formula, symmetry, system, theory, remark, result, experiment
elpasolite LaLiCs2I6, -, -, PET-OMAD-S (machine-learned potential), without LO-TO splitting, highest zone-center phonon 242 cm-1, -
Co3Ir3WTa, "Amm2, #38", 10 GPa, HSE06, -, volume 13 Å³/atom, -
Al2VTi3N2, "P-6m2, #187", -, MACE-MPA-0 (machine-learned potential), -, shear modulus (Hill average) 111.8 GPa; Young's modulus (Hill average) 275.6 GPa; highest zone-centre vibration of the computed cell 541.3 cm⁻¹; energy relative to the P3m1 order 1.171 meV/atom; Poisson's ratio (Hill average) 0.233; longitudinal speed of sound in a polycrystal 8.463 km/s, -
ordered AgBSTe0.5Se0.5, "C2, #5", -, PBEsol, -, electron effective mass 0.31 m_e, -
Sn6Cu4AuCo, "P-3m1, #164", 5 GPa, r²SCAN, -, change in volume -4.525 %, -
ordered Sc3Te0.5Se0.5, "Amm2, #38", (001) in-plane biaxial strain of +1%, PET-OMAD-S (machine-learned potential), -, volume 22 Å³/atom, -
GaYCl6, "R-3, #148", at the lattice parameters of BiGaCl6, SevenNet-0 (machine-learned potential), -, shear modulus (Hill average) 12.50 GPa; Young's modulus (Hill average) 24.77 GPa; elastic constant C11 23.44 GPa; elastic constant C12 -7.83 GPa; elastic constant C13 3.77 GPa; elastic constant C33 33.76 GPa, -
AlPd4U, "F-43m, #216", -, rMS-RPBEl, "doubtful: a missing or small moment may come from starting with too little spin, or none", density of states within about 0.2 eV of the Fermi level 2.695 states/eV per atom, -
Pb4Pd4La3, "Immm, #71", -, PET-OMAD-S (machine-learned potential), doubtful: it relaxed to a cell whose proportions differ from the given one's by over 8%, volume 24 Å³/atom, -
Ru2Ge, "P6_3/mmc, #194", -, r²SCAN, -, volume 14 Å³/atom, -
Hf3PdCoSi4, "Cm, #8", -, HSE06, -, calculated band gap 0.0 eV, -
NiPdRu2SiGe3, "P1, #1", "ordering with P1 symmetry, 50% of pairs unlike", PBEsol, -, bulk modulus 179 GPa, -
Nb3Co2Ge4, "C2/m, #12", at the lattice parameters of Co2Hf3Ge4, r²SCAN, -, calculated band gap 0.0 eV, -
ordered Hg0.4Zn0.6Se0.8Te0.2, "R3m, #160", 6 GPa, r2SCAN50, -, calculated smallest direct gap 3.129 eV, -
GaAuHf, "P-62m, #189", -, r²SCAN, -, density of states within about 0.2 eV of the Fermi level 0.526 states/eV per atom, -
AuZnAg8La10, "I4/mmm, #139", -, SevenNet-0 (machine-learned potential), -, formation energy -0.3 eV/atom, -
Ti4Mg2CN, "P-3m1, #164", -3% strain applied along the [0001] axis, r²SCAN, -, mean transverse strain 0.333 %, -
TaCo6Ti5, Cmmm, at 20 GPa, PBEsol, -, magnetic moment 0.0 μB/atom, -
Pb3ZnSe2Te2, Pmm2, -, MS-B86bl, doubtful: it includes the strain energy of another functional's geometry, formation energy -0.4 eV/atom, -
double perovskite CoFeLa2O6, "R-3, #148", -, r2SCAN+SOC, -, "largest spin moment on one atom 3.935 μB; largest orbital moment on one atom, in size 0.018 μB", -
ilmenite SnZnO3, -, -1% strain applied along the [0001] axis, HSE06, -, "calculated smallest direct gap 3.468 eV; hole mass (harmonic mean over directions) 2.850 m_e; energy relative to the unstrained cell 0.769 meV/atom; uniaxial stress, positive in tension -1.872 GPa", "unstrained SnZnO3 (R-3): band gap = 3.7 eV (powder, optical absorption)"
CuGaOSe, P3m1, -, HSE03, -, calculated band gap 0.7 eV, -
cubic InSc3, -, -, optPBE-vdW, -, volume 23 Å³/atom, InSc3 (P63/mmc): volume = 23.13 Å³/atom (diffraction)
MoCo2Ni, P4/mmm, -, PBEsol, -, calculated band gap 0.0 eV, -
Cu4Cd2HfSnS8, Amm2, -1.6% uniaxial strain along [100], HSE06, -, "calculated smallest direct gap 1.761 eV; energy relative to the unstrained cell 1.152 meV/atom; uniaxial stress, positive in tension -1.155 GPa", -
Al5CuRh4, "P4/mmm, #123", (001) in-plane biaxial strain of +2.4%, BLYP, doubtful, density of states within about 0.2 eV of the Fermi level 0.412 states/eV per atom, -
In3Cd2ZnMn, "C2/m, #12", -, PBEsol, without LO-TO splitting, highest zone-center phonon 197 cm-1, -
GeTeF6, "R-3, #148", 5 GPa, mTASK, -, hole mass (harmonic mean over directions) 0.486 m_e, -
CoRhSr2N, "P4/mmm, #123", -, PBEsol, -, magnetic moment 0.3 μB/atom, -
Ni2TaAl, "P4/mmm, #123", -, mBEEF, -, formation energy -0.5 eV/atom, -
Cs6OSe2, "P-3m1, #164", -, PBEsol, doubtful, hole mass (harmonic mean over directions) 1.331 m_e, -
Pb3Sn3S2Te4, "Pm, #6", -0.5% strain applied along the [100] axis, PET-OMat-S (machine-learned potential), -, volume 32 Å³/atom, -